First-principles data

compound, symmetry, case, observed, method, remark, conduction band minimum below the vacuum level [eV]
chalcopyrite silver gallium disulfide, -, "(110) facet, d_slab = 4.1 Å", -, PBE, -, 3.86
alpha-tin(II) oxide, "P4/nmm, #129", "2D slab, N = 2 layers", "SnO (P4/nmm): electron affinity 3.8 eV (printed film about 4 nm thick, UPS)", LDA, -, 3.63
hexagonal indium mononitride, -, "(10-10) facet, d_slab = 12.2 Å", InN (P63mc): electron affinity 5.8 eV, LDA, -, 5.17
TiPtSi, F-43m, "(110) surface, 10.4 Å film", -, revTPSS, -, 3.99
In2PSb, -, "(11-20) thin film, ~9 Å slab cut parallel to {110} of the cubic parent structure, with As occupying the outermost Sb sites", -, PBE, -, 4.16
rock salt rubidium chloride, -, "(001) facet, d_slab = 13.1 Å", "RbCl (Fm-3m): electron affinity 0.5 eV (film, photoelectric yield with synchrotron radiation)", PBEsol, -, 1.25
tetragonal zirconium(IV) oxide, -, "(100) facet, d_slab = 3.6 Å", ZrO2 (phase not stated): electron affinity 2.07 eV, PBEsol, -, 2.62
Si3N4 (trisilicon tetranitride), -, "(0001) thin film, around 7 angstroms thick, outermost nitrogen swapped out for antimony", -, r²SCAN, -, 3.66
zinc blende iron mononitride, -, "(110) facet, d_slab = 5.9 Å", -, r²SCAN, doubtful, 4.95
orthorhombic Zn3MgS4, "Pmn21, #31", "(100) facet, d_slab = 9.6 Å", -, HSE06@PBE, -, 3.01
antifluorite dilithium oxide, -, "(110) facet, d_slab = 4.9 Å", -, HSE06@PBE, -, 1.57
orthorhombic In3PAs2, "Imm2, #44", "(010) facet, d_slab = 12.8 Å", -, PBEsol, -, 4.20
rhombohedral BiTlSeTe, "R3m, #160", "(11-20) facet, d_slab = 8.7 Å", -, PBEsol, -, 3.78
rhombohedral diantimony triselenide, -, "2D slab, layer number N = 1", Sb2Se3 (Pnma): electron affinity 4.15 eV, rev-vdW-DF2, -, 5.02
rhombohedral SnSi3, "R3m, #160", "(11-20) facet, H-terminated 4.1 Å slab", -, PBE, -, 3.07
AgLiCl2, R-3m, "(10-10) surface, 5.4 Å film", -, r²SCAN, -, 3.35